First-principles data

| formula | space group | expt. | theory | remark | calculated band gap [eV] |
|---|---|---|---|---|---|
| NiPtP4 | P21/c, monoclinic | - | DFT-HSE06 | - | 0.27 |
| δ-TaN | - | band gap = 0 eV (NaCl type, a metal, no gap) | r²SCAN+rVV10 | - | 0.00 |
| AlAsO4 | I-4, tetragonal | - | DFT-HSE06 | - | 6.59 |
| K2Na4S3 | I4/mmm, tetragonal | - | DFT-r2SCAN | - | 3.02 |
| Ba2AuBi | Fm-3m, cubic | - | r²SCAN+rVV10 | - | 0.69 |
| K2CoIO6 | I4/mmm, tetragonal | - | DFT-HSE06 | - | 1.86 |
| Rb4ZnSbCl3 | Pmn21, orthorhombic | - | DFT-HSE06 | - | 1.16 |
| Re2Cu8Al5 | I4/mmm, tetragonal | - | r²SCAN+rVV10 | - | 0.00 |
| LiLa2FeO6 | R-3, rhombohedral | - | DFT-HSE06 | - | 2.75 |
| rhombohedral CuScO2 | - | optical gap = 3.88 eV (3-layer polytype, powder, UV-vis absorption spectra) | DFT-HSE06 | - | 3.63 |
| Zn10As2S13 | Cm, monoclinic | - | DFT-HSE06 | - | 2.41 |
| Li4SrN2 | I41/amd, tetragonal | - | r²SCAN+rVV10 | - | 1.31 |
| CsSbB6O12 | R3 | - | r²SCAN+rVV10 | - | 5.47 |
| CsCuHfTe3 | Cmcm, orthorhombic | - | DFT-HSE06 | - | 0.33 |
| AgCN | R3m | - | DFT-r2SCAN | - | 3.36 |
| VO2F | P21/m, monoclinic | - | DFT-HSE06 | - | 4.08 |
| AlGeTe | R-3m, rhombohedral | - | DFT-HSE06 | - | 1.26 |
| K2Pb2S3 | I213, cubic | - | DFT-r2SCAN | - | 1.88 |
| RbBaInAs2 | Cmc21, orthorhombic | - | DFT-HSE06 | - | 0.70 |
| CsBeF3 | Pm-3m, cubic | - | DFT-HSE06 | - | 7.37 |
| ordered Hf0.75Zr0.25P | P3m1, trigonal | - | DFT-r2SCAN | - | 0.00 |
| half-Heusler ZrPtSn | - | - | DFT-HSE06 | - | 1.30 |
| LuSeCl | Pmmn | - | DFT-HSE06 | - | 3.06 |
| Na2MgSnTe4 | I-42m | - | an optimally tuned hybrid with spin-orbit coupling | - | 1.51 |
| NaNbS3 | Pna21, orthorhombic | - | G0W0 with spin-orbit coupling | - | 1.31 |
| SiCl2 | Pnma, orthorhombic | - | r²SCAN+rVV10 | - | 2.08 |
| ordered Cs0.5Rb0.5N3 | P4/m, tetragonal | - | DFT-HSE06 | - | 5.45 |
| ZnGa2Se4 | P-42c, tetragonal | ZnGa2Se4 (phase not stated): band gap = 2.2 eV (298 K, approximate value) | DFT-HSE06 | - | 2.30 |
| Tl2WO4 | P-3m1 | - | DFT-r2SCAN | - | 3.58 |
| LiEr3SiS7 | P63, hexagonal | - | DFT-HSE06 | 4f levels left out | 3.39 |
| HoScO3 | Pnma | HoScO3 (Pnma): optical gap = 5.95 eV (extrapolated as a direct gap, at an unstated temperature, by spectroscopic ellipsometry, on a film) | DFT-r2SCAN | 4f levels left out | 5.12 |
| Na3AlF6 | R-3 | - | r²SCAN+rVV10 | - | 7.63 |